Calculated properties

MACE-MPA-0 (machine-learned potential) gives tetragonal palladium oxide (P4<sub>2</sub>/mmc, no. 131) a volume of 13.0 Å³ per atom. When it is measured, the volume is 12.23 Å³/atom (diffraction).

DFT (LDA) predicts that PbGe<sub>3</sub>C<sub>2</sub> (P3m1, no. 156) (P = 5 GPa) has a volume of 16.0 Å³ per atom.

PET-OMat-S (machine-learned potential) gives Ba<sub>2</sub>SrRuO<sub>6</sub> (I4/m, no. 87) (-0.5% biaxial strain parallel to (001)) (remark: not the ground state) a volume of 15.9 Å³ per atom.

DFT-r2SCAN gives AlGa<sub>3</sub>Se<sub>4</sub> (C2, no. 5) a volume of 24.1 Å³ per atom.

DFT-PBEsol predicts that vanadium monosulfide (P-6m2, no. 187) has a volume of 12.7 Å³ per atom. Measurements on VS (P63/mmc) find a volume of 14.21 Å³/atom (diffraction).

DFT-r2SCAN gives Al<sub>2</sub>GaSb<sub>3</sub> (R3, no. 146) a volume of 29.3 Å³ per atom.

DFT-r2SCAN gives ScAgTe2 (P-3m1) a volume of 26.5 Å³ per atom.

DFT-HSE06 predicts that Cd4HgS4Te (Imm2) (+2% biaxial strain in the (001) plane) has a volume of 27.6 Å³ per atom.

MS-PBEl gives Sr<sub>2</sub>MgAlIn<sub>2</sub> (Cm, no. 8) (+2.25% axial strain in the [010] direction) a volume of 29.8 Å³ per atom.

HSE12s predicts that LiBiF4 (I41/amd) has a volume of 13.2 Å³ per atom. As measured, LiBiF4 (I41/a) has a volume of 13.25 Å³/atom (diffraction).

AM05 gives YAu<sub>2</sub>Al (Fm-3m, no. 225) a volume of 19.1 Å³ per atom.

B3PW91 gives Be<sub>3</sub>HgS<sub>2</sub>Se<sub>2</sub> (Fmm2, no. 42) a volume of 18.3 Å³ per atom.

DFT-r2SCAN predicts that KLiO (I4/mmm, no. 139) has a volume of 19.7 Å³ per atom.

rSCAN gives AlBN2 (P-4m2) (+2% biaxial strain in the (001) plane) a volume of 8.2 Å³ per atom.

DFT-r2SCAN gives La<sub>2</sub>Sn<sub>2</sub>Te (R-3m, no. 166) a volume of 32.5 Å³ per atom.

DFT-PBEsol predicts that TiRu<sub>2</sub>Sb (P4/mmm, no. 123) has a volume of 15.2 Å³ per atom.

r²SCAN+D3(BJ)-ATM predicts that KNaCdSnS<sub>4</sub> (I-4, no. 82) has a volume of 26.1 Å³ per atom.

WC predicts that Ga<sub>2</sub>AlP<sub>3</sub> (I-4m2, no. 119) has a volume of 20.6 Å³ per atom.

mBEEF predicts that NaLiTa<sub>2</sub>S<sub>4</sub> (P-3m1, no. 164) (-1% biaxial strain parallel to (0001)) has a volume of 16.1 Å³ per atom.

DFT-r2SCAN predicts that BeHgS<sub>2</sub> (Pmn2<sub>1</sub>, no. 31) has a volume of 19.3 Å³ per atom.

HISS+SOC predicts that Pt<sub>5</sub>Cu (Cmmm, no. 65) has a volume of 14.5 Å³ per atom.

DFT-r2SCAN gives HfPd<sub>2</sub> (I4/mmm, no. 139) a volume of 16.8 Å³ per atom.

rSCAN gives Cr<sub>2</sub>Mn<sub>3</sub>Al (P4/mmm, no. 123) (P = 20 GPa) a volume of 10.4 Å³ per atom.

DFT-r2SCAN gives Cu<sub>2</sub>CdSnSSe<sub>3</sub> (Cm, no. 8) a volume of 23.7 Å³ per atom.